DFT results

MgHg3S4 [R3m, #160] was studied in r²SCAN, where its theoretical density equals 6.206 g cm⁻³, its mean nearest-neighbour distance equals 2.524 angstrom, its unit-cell parameter a equals 4.153 angstrom, its unit-cell parameter c equals 40.53 angstrom and its S-site bond length averaged over the 4 nearest neighbours equals 2.541 angstrom.

HfSi4C4Sn [Cm, #8] was studied in PBEsol, where its theoretical density equals 5.589 g cm⁻³, its mean nearest-neighbour distance equals 1.936 angstrom, its unit-cell parameter a equals 10.23 angstrom, its unit-cell parameter b equals 3.146 angstrom, its unit-cell parameter c equals 8.453 angstrom and its lattice angle β of the conventional cell equals 91.43 °.

BeZn2Te3 [Cmc21] was studied in r²SCAN, where its theoretical density equals 5.468 g cm⁻³, its mean nearest-neighbour distance equals 2.515 angstrom, its unit-cell parameter a equals 12.60 angstrom, its unit-cell parameter b equals 7.277 angstrom, its unit-cell parameter c equals 6.923 angstrom and its Zn-site bond length averaged over the 4 nearest neighbours equals 2.645 angstrom.

Within HSE06, SrPbSn2O6 [P4/nbm] is found to have a theoretical density of 7.820 g cm⁻³, a mean nearest-neighbour distance of 2.166 angstrom, a unit-cell parameter a of 5.691 angstrom and a unit-cell parameter c of 8.237 angstrom.

YNiSb [F-43m] was studied in r²SCAN, where its theoretical density equals 7.045 g cm⁻³, its mean nearest-neighbour distance equals 2.742 angstrom, its unit-cell parameter a equals 6.333 angstrom and its Y-site bond length averaged over the 4 nearest neighbours equals 2.742 angstrom. Measurements on it find a = 6.312 Å (diffraction).

BiTiF6 [R-3, #148] (+1.5% axial strain in the [0001] direction) was studied in r²SCAN, where its theoretical density equals 4.998 g cm⁻³, its mean nearest-neighbour distance equals 2.014 angstrom, its smallest first-neighbour distance of bismuth equals 2.280 angstrom, its longest Bi bond length in the first coordination shell equals 2.280 angstrom and its strain averaged over the two transverse directions equals -0.970 %.

Within PBEsol, BaMn2Ge2 [I4/mmm] (spins alternating (110) planes) is found to have a theoretical density of 6.416 g cm⁻³ and a mean nearest-neighbour distance of 2.617 angstrom.

FeCo2Ga [P4/mmm] was studied in PBEsol, where its theoretical density equals 9.010 g cm⁻³, its mean nearest-neighbour distance equals 2.443 angstrom, its unit-cell parameter a equals 3.943 angstrom, its unit-cell parameter c equals 2.885 angstrom and its Co-site bond length averaged over the 12 nearest neighbours equals 2.558 angstrom.

C3H9Br2IO [C2/c, #15] was studied in PBEsol, where its theoretical density equals 2.527 g cm⁻³, its mean nearest-neighbour distance equals 1.426 angstrom, its unit-cell parameter a equals 14.89 angstrom, its unit-cell parameter b equals 9.284 angstrom, its unit-cell parameter c equals 14.79 angstrom and its lattice angle β of the conventional cell equals 116.5 °.

Within r²SCAN, Sr3N2 [P-3m1, #164] is found to have a theoretical density of 3.820 g cm⁻³, a mean nearest-neighbour distance of 2.554 angstrom, a unit-cell parameter a of 3.889 angstrom, a unit-cell parameter c of 9.653 angstrom and an average distance from the Sr site to the atoms in its nearest-neighbour shell of 2.652 angstrom.

Sn2HfH8 [C2/m, #12] was studied in rev-vdW-DF2, where its theoretical density equals 5.685 g cm⁻³, its mean nearest-neighbour distance equals 2.001 angstrom, its unit-cell parameter a equals 9.610 angstrom, its unit-cell parameter b equals 7.211 angstrom, its unit-cell parameter c equals 3.574 angstrom and its lattice angle β of the conventional cell equals 90.11 °.

Within r²SCAN, MgLa2CoCu [P4/mmm] is found to have a theoretical density of 5.426 g cm⁻³, a mean nearest-neighbour distance of 2.724 angstrom, a unit-cell parameter a of 5.138 angstrom, a unit-cell parameter c of 4.923 angstrom and a Cu-site bond length averaged over the 12 nearest neighbours of 3.583 angstrom.

Sn3VN [C2/m, #12] was studied in r²SCAN (remark: doubtful: the cells may differ in a second way, such as a distortion that only some of them made, so their differences needn't come from the stated change), where its theoretical density equals 6.528 g cm⁻³, its mean nearest-neighbour distance equals 2.314 angstrom, its unit-cell parameter a equals 9.408 angstrom, its unit-cell parameter b equals 8.771 angstrom, its unit-cell parameter c equals 6.285 angstrom and its lattice angle β of the conventional cell equals 124.3 °.

Within r²SCAN, Sn2HgC3N6 [C2/m, #12] is found to have a theoretical density of 4.517 g cm⁻³, a mean nearest-neighbour distance of 1.464 angstrom, a unit-cell parameter a of 6.407 angstrom, a unit-cell parameter b of 13.02 angstrom, a unit-cell parameter c of 5.547 angstrom and a lattice angle β of the conventional cell of 117.5 °.

Within r²SCAN, Sc2SbTe [Pmmn] is found to have a theoretical density of 5.425 g cm⁻³, a mean nearest-neighbour distance of 2.941 angstrom, a unit-cell parameter a of 4.186 angstrom, a unit-cell parameter b of 6.834 angstrom, a unit-cell parameter c of 7.260 angstrom and a Te-site bond length averaged over the 6 nearest neighbours of 3.001 angstrom.

Within PBEsol, BeSe2 [Pa-3, #205] (P = 2 GPa) is found to have a theoretical density of 5.634 g cm⁻³, a mean nearest-neighbour distance of 2.391 angstrom and a closest interatomic contact involving beryllium of 2.425 angstrom.

SnTeSe [Pmn21, #31] was studied in r²SCAN, where its theoretical density equals 5.646 g cm⁻³, its mean nearest-neighbour distance equals 2.707 angstrom, its unit-cell parameter a equals 4.385 angstrom, its unit-cell parameter b equals 6.427 angstrom, its unit-cell parameter c equals 6.789 angstrom and its Sn-site bond length averaged over the 6 nearest neighbours equals 3.079 angstrom.

Within r²SCAN, Ga5Sb2AsS3 [Pmm2, #25] is found to have a theoretical density of 4.472 g cm⁻³, a mean nearest-neighbour distance of 2.361 angstrom, a unit-cell parameter a of 4.027 angstrom, a unit-cell parameter b of 12.07 angstrom, a unit-cell parameter c of 5.828 angstrom and an average distance from the S site to the atoms in its nearest-neighbour shell of 2.340 angstrom.

Ca3HfRh8 [P3m1, #156] was studied in r²SCAN, where its theoretical density equals 9.063 g cm⁻³, its mean nearest-neighbour distance equals 2.744 angstrom, its unit-cell parameter a equals 5.245 angstrom, its unit-cell parameter c equals 8.630 angstrom and its Ca-site bond length averaged over the 16 nearest neighbours equals 3.122 angstrom.

BaHfTa2O8 [P-3m1, #164] was studied in r²SCAN, where its theoretical density equals 6.191 g cm⁻³, its mean nearest-neighbour distance equals 1.941 angstrom, its unit-cell parameter a equals 5.879 angstrom, its unit-cell parameter c equals 7.220 angstrom and its Ta-site bond length averaged over the 4 nearest neighbours equals 1.853 angstrom.

La4SnSbTe2 [P2/m, #10] was studied in r²SCAN, where its theoretical density equals 6.199 g cm⁻³, its mean nearest-neighbour distance equals 3.247 angstrom, its unit-cell parameter a equals 8.026 angstrom, its unit-cell parameter b equals 4.636 angstrom, its unit-cell parameter c equals 8.029 angstrom and its lattice angle β of the conventional cell equals 109.5 °.

Within PBEsol, Cr8Sn [I4/mmm] is found to have a theoretical density of 8.012 g cm⁻³, a mean nearest-neighbour distance of 2.344 angstrom, a unit-cell parameter a of 7.309 angstrom, a unit-cell parameter c of 4.149 angstrom and a Cr-site bond length averaged over the 12 nearest neighbours of 2.605 angstrom.

Cu5Ga [Cmmm, #65] was studied in PBEsol, where its theoretical density equals 9.094 g cm⁻³, its mean nearest-neighbour distance equals 2.532 angstrom, its unit-cell parameter a equals 3.604 angstrom, its unit-cell parameter b equals 10.80 angstrom, its unit-cell parameter c equals 3.637 angstrom and its average distance from the Cu site to the atoms in its nearest-neighbour shell equals 2.647 angstrom.

NaLiSe [Cmme, #67] was studied in PBEsol, where its theoretical density equals 2.351 g cm⁻³, its mean nearest-neighbour distance equals 2.565 angstrom, its unit-cell parameter a equals 6.804 angstrom, its unit-cell parameter b equals 6.926 angstrom, its unit-cell parameter c equals 6.530 angstrom and its Li-site bond length averaged over the 2 nearest neighbours equals 2.402 angstrom.

VBBiO [P4/nmm, #129] was studied in r²SCAN, where its theoretical density equals 7.657 g cm⁻³, its mean nearest-neighbour distance equals 2.296 angstrom, its unit-cell parameter a equals 3.302 angstrom, its unit-cell parameter c equals 11.41 angstrom and its Bi-site bond length averaged over the 4 nearest neighbours equals 2.940 angstrom.

Within PBEsol, Co2RhAl [P4/mmm] is found to have a theoretical density of 8.531 g cm⁻³, a mean nearest-neighbour distance of 2.478 angstrom, a unit-cell parameter a of 3.505 angstrom, a unit-cell parameter c of 3.926 angstrom and a Rh-site bond length averaged over the 12 nearest neighbours of 2.580 angstrom.

Ga4AsTe3 [Cmmm, #65] was studied in r²SCAN, where its theoretical density equals 6.529 g cm⁻³, its mean nearest-neighbour distance equals 2.793 angstrom, its unit-cell parameter a equals 8.120 angstrom, its unit-cell parameter b equals 11.46 angstrom, its unit-cell parameter c equals 4.025 angstrom and its Ga-site bond length averaged over the 6 nearest neighbours equals 2.864 angstrom.

Ba4NiAu [C2/m, #12] was studied in r²SCAN, where its theoretical density equals 4.726 g cm⁻³, its mean nearest-neighbour distance equals 3.119 angstrom, its unit-cell parameter a equals 17.12 angstrom, its unit-cell parameter b equals 4.603 angstrom, its unit-cell parameter c equals 8.068 angstrom and its lattice angle β of the conventional cell equals 117.1 °.

Al2SnS [I-42d, #122] was studied in r²SCAN, where its theoretical density equals 3.438 g cm⁻³, its mean nearest-neighbour distance equals 2.481 angstrom, its unit-cell parameter a equals 5.796 angstrom, its unit-cell parameter c equals 11.77 angstrom and its S-site bond length averaged over the 4 nearest neighbours equals 2.435 angstrom.

Within HSE06, Rb2Se5 [C2/m, #12] is found to have a theoretical density of 4.161 g cm⁻³, a mean nearest-neighbour distance of 2.721 angstrom, a unit-cell parameter a of 11.15 angstrom, a unit-cell parameter b of 8.617 angstrom, a unit-cell parameter c of 5.169 angstrom and a lattice angle β of the conventional cell of 114.6 °.

W2NiPt [Pmmm, #47] was studied in r²SCAN, where its theoretical density equals 18.00 g cm⁻³, its mean nearest-neighbour distance equals 2.609 angstrom, its unit-cell parameter a equals 2.682 angstrom, its unit-cell parameter b equals 3.993 angstrom, its unit-cell parameter c equals 5.353 angstrom and its Ni-site bond length averaged over the 12 nearest neighbours equals 2.707 angstrom.

Ta5NbC3 [P31m, #157] was studied in r²SCAN, where its theoretical density equals 13.77 g cm⁻³, its mean nearest-neighbour distance equals 2.186 angstrom, its unit-cell parameter a equals 5.394 angstrom, its unit-cell parameter c equals 4.948 angstrom and its Ta-site bond length averaged over the 3 nearest neighbours equals 2.189 angstrom.